DFT results

Calculations on InNi₃ [P6₃/mmc] with MS-B86bl yield a total magnetic moment per atom of 0.2 μ_B/atom.
With optB88-vdW, we obtain for CuCo₈Hf₃ [R3m] a total magnetic moment per atom of 0.4 μ_B/atom.
Calculations on OsMoKO₆ [P312] with hybrid DFT (HSE06) yield a total magnetic moment per atom of 0.3 μ_B/atom.
With DFT (r2SCAN), we obtain for Pd₇Fe₂Mn₅ [P4/mmm] (remark: not the ground state) a total magnetic moment per atom of 2.1 μ_B/atom.
Calculations on full-Heusler FeCo₂Ge with DFT (LDA) yield a total magnetic moment per atom of 1.3 μ_B/atom. Measurements on FeCo2Ge (Fm-3m) find a saturation moment per atom of 1.385 μB (full-Heusler).
With DFT-PBEsol, we obtain for La2Mn2O5 [Pbam] (+1.5% shear strain between [001] and [010]) a total magnetic moment per atom of 0.8 μ_B/atom.
With HISS, we obtain for ZnIrF6 [P-31c] a total magnetic moment per atom of 0.1 μ_B/atom.
Calculations on Bi₂Fe [I4/mcm] (magnetic configuration: parallel) with rev-vdW-DF2 yield a total magnetic moment per atom of 0.8 μ_B/atom.
With r2SCAN+rVV10, we obtain for MnSeSN3Cl2 [P-1] a total magnetic moment per atom of 0.2 μ_B/atom.
With hybrid DFT (HSE06), we obtain for MnNiTe2O8 [P-3m1] (on the lattice of MnNiSe2O8) a total magnetic moment per atom of 0.6 μ_B/atom.
With PBEsol0, we obtain for RuAgF6 [R-3] a total magnetic moment per atom of 0.4 μ_B/atom.
With DFT-PBEsol, we obtain for Zn₃Mn₂Hf [P4/mmm] a total magnetic moment per atom of 0.0 μ_B/atom.
Calculations on Pd₆CoTa [P-6m2] (keeping the TaNbPd₆ lattice) with DFT (r2SCAN) yield a total magnetic moment per atom of 0.3 μ_B/atom.
With DFT-PBEsol, we obtain for IrCo5Pt2 [Amm2] a total magnetic moment per atom of 1.3 μ_B/atom.
Calculations on defect chalcopyrite Ga₂MnSe₄ (↑↓↑↓ spin order) with SOGGA yield a total magnetic moment per atom of 0.0 μ_B/atom.
Calculations on InFeO₄ [I4₁md] with OFR2 yield a total magnetic moment per atom of 0.0 μ_B/atom.